Task: estimate the HISS result for CdK2GeSe4(100) (I-42m, #121) (7.9 Å thick film).
Answer: calculated band gap 3.59 eV

Task: estimate the PBE0 result for ordered In0.2Ga0.8N (P1, #1).
Answer: calculated band gap 2.91 eV
In the lab, In0.2Ga0.8N (alloy, P63mc) shows a band gap of 2.4 eV (film, 298 K, n-type, corrected for Fermi energy using interpolated electron mass, resonant Raman scattering).

Q: What does HSE give for a (10-11) film of PtAg (about 9 Å thick ({20-21} on the underlying hexagonal axes), with Cu for the outermost Ag)?
A: The calculated band gap is 0.00 eV.

Q: What does HSE give for PdMoHf2(110) (Fm-3m, #225) (11.5 Å thick film)?
A: The calculated band gap is 0.00 eV.

Q: What does HSE12s give for VGe2O6(001) (C2/c, #15) (10.4 Å thick film) (remark: doubtful: the run may have ended in a false, metastable or unconverged electronic or spin state)?
A: The calculated band gap is 0.00 eV.

Q: What does MGGAC give for the (010) surface of WRu6Al5 (Cmmm) (19.0 Å film)?
A: The calculated band gap is 0.00 eV.

Task: estimate the HSE result for MnNb8(100) (I4/mmm, #139) (9.7 Å thick film).
Answer: calculated band gap 0.00 eV

Q: What does MS0 give for Zn2Au2Pd(0001) (R-3m, #166) (9.5 Å thick film)?
A: The calculated band gap is 0.00 eV.

Q: What does AM05 give for Mn3Nb2Ti(110) (P4/mmm, #123) (6.4 Å thick film)?
A: The calculated band gap is 0.00 eV.

Task: estimate the r2SCAN+rVV10 result for Zn2Rh3Mo(110) (P4/mmm, #123) (8.0 Å thick film).
Answer: calculated band gap 0.00 eV

Task: estimate the HSE result for Cu4BaP2(10-11) (R-3m, #166) (6.9 Å thick film).
Answer: calculated band gap 0.00 eV

Task: estimate the HSE result for BaPt2GeBi(010) (P21/m, #11) (9.3 Å thick film).
Answer: calculated band gap 0.00 eV

Task: estimate the vdW-DF-cx result for TiIn2O3(100) (Pnma, #62) (12.0 Å thick film).
Answer: calculated band gap 1.22 eV

Task: estimate the HSE result for a (110)-oriented film of InCuAgHf (~14 Å thick).
Answer: calculated band gap 0.00 eV

Task: estimate the GGA-PBEsol result for the (001) surface of LuAlO3 (Pnma) (10.2 Å film).
Answer: calculated band gap 3.39 eV

Task: estimate the sX-LDA result for ordered Ga0.4Al0.6As0.2Sb0.8(010) (Cm, #8) (8.6 Å thick film).
Answer: calculated band gap 1.15 eV

Task: estimate the B3PW91 result for PbK2Ge2Se4 (C2/m, #12).
Answer: calculated band gap 1.71 eV

Q: What does GGA-PBEsol give for Ga2RuCa (Pnma, #62)?
A: The calculated band gap is 0.00 eV.

Q: What does HSE03 give for a 2D form of TiZr2S4Se2 (Cm, #8) (2-layer-thick film)?
A: The calculated band gap is 0.96 eV.

Task: estimate the HSE result for SnAg2MgTeSe3 (Cm, #8).
Answer: calculated band gap 0.91 eV

Q: What does HSE give for Zn4Ni2Y (I4/mmm, #139)?
A: The calculated band gap is 0.00 eV.

Q: What does GGA-PBEsol give for the (100) surface of HfIrGe (Pnma) (9.7 Å film)?
A: The calculated band gap is 0.00 eV.
Measurements on bulk HfIrGe (Pnma) find a band gap of 0 eV (a metal, no gap).

Q: What does r²SCAN give for NbY4N5(110) (I4, #79) (5.3 Å thick film)?
A: The calculated band gap is 0.00 eV.

Q: What does PBEsol+DMFT give for the (100) surface of Zr2TiGa2 (P4/mbm) (3.5 Å film)?
A: The calculated band gap is 0.00 eV.